DFT results

| Compound | Space group | System | Theory | Result | measured |
|---|---|---|---|---|---|
| CrO3 | Ama2 | -3.6% biaxial strain in the (001) plane | HSE06 | theoretical band gap E_g 3.27 eV | unstrained CrO3 (Ama2): optical gap 2.0 eV |
| GeBiSbS4 | - | atomically thin sheet, uniaxially strained in-plane by +4%, normal to a shortest lattice vector, remaining dimensions unchanged | rev-vdW-DF2 | average distance from each atom to its closest neighbor 2.677 angstrom; distance between the outermost atomic planes 9.901 angstrom; shortest S–neighbor distance in the first coordination shell 2.515 angstrom; distance from S to its farthest first-shell neighbor 3.170 angstrom | - |
| TiCrN2 (titanium chromium nitride) | P4/mmm, No. 123 | -1.2% equibiaxial strain in (110) | MACE-MPA-0 (machine-learned potential) | volume 8.7 Å3/atom | - |
| TaNbAl6 | P4/mmm | - | PET-OMat-S (machine-learned potential) | ΔE_f -0.37 eV per atom | - |
| SiGe | Pmma | -0.5% biaxial strain in the (001) plane | HSE06@PBE | theoretical E_g^dir 1.183 eV | - |
| WSeTe | P-6m2, No. 187 | +1.5% equibiaxial strain in (0001) | r2SCAN+D3(BJ) | hole effective mass (harmonic mean over directions) 0.595 m_e; strain energy 6.379 meV/atom; avg. in-plane stress (+ = tension) 2.869 GPa | - |
| SiO2 | P6222 | +1% biaxial strain in the (11-20) plane | Vashishta (force field) | volume 13.5 Å3/atom | unstrained SiO2 (P6222): volume 13.23 Å³/atom (diffraction) |
| Mg3PAs | Cmme, No. 67 | - | PET-MAD-S 1.6 (machine-learned potential) | ΔE_f -0.62 eV per atom | - |
| TiSi5C6 | P3m1 | -1% uniaxial strain along [11-20] | PBEsol | volume 10.7 Å3/atom | - |
| MgZnO2 (magnesium zinc oxide) | Cm, No. 8 | - | LDA | theoretical band gap E_g 1.67 eV | Mg0.5Zn0.5O (alloy): band gap 4.5 eV (film) |
| Ti12In2TlSn | P-6m2 | - | PET-MAD-S 1.6 (machine-learned potential) | volume 18.0 Å3/atom | - |
| HfZr3O8 (hafnium zirconium oxide) | P1, No. 1 | - | PBE | theoretical band gap E_g 3.68 eV | - |